| crystal | space group | system | theory | remark | result | experimental value |
|---|---|---|---|---|---|---|
| polar orthorhombic (Pca21) Hf0.5Zr0.5O2 with Sc on 12.5% of the cation sites and compensating vacancies on 3.12% of the O sites | - | zero stress, one Hf14Zr14Sc4O62 special quasirandom structure (SQS) | r²SCAN+rVV10 | not checked against measurements | a-axis lattice parameter 5.216 angstrom; unit-cell edge b 5.044 angstrom; lattice constant c 5.083 angstrom | - |
| zincblende Al0.83Sc0.17N with 12.5% Gd cation substitution | - | zero stress, one Al34Sc8Gd6N48 special quasirandom structure (SQS) | DFT (LDA) | not checked against measurements | a-axis lattice parameter 4.529 angstrom | - |
| TaPd2 | Immm | axes a < b < c | RPBE | - | a-axis length 2.925 angstrom; unit-cell edge length b 3.884 angstrom; lattice parameter c 8.567 angstrom | a = 2.896, b = 3.79, c = 8.397 Å (diffraction, on the paper's own axes) |
| polar orthorhombic (Pca21) ZrO2 with In on 6.25% of the cation sites and compensating vacancies on 1.56% of the O sites | - | zero stress, one Zr30In2O63 special quasirandom structure (SQS) | DFT-r2SCAN | not checked against measurements | a-axis lattice parameter 5.285 angstrom; unit-cell edge b 5.080 angstrom; lattice constant c 5.114 angstrom | - |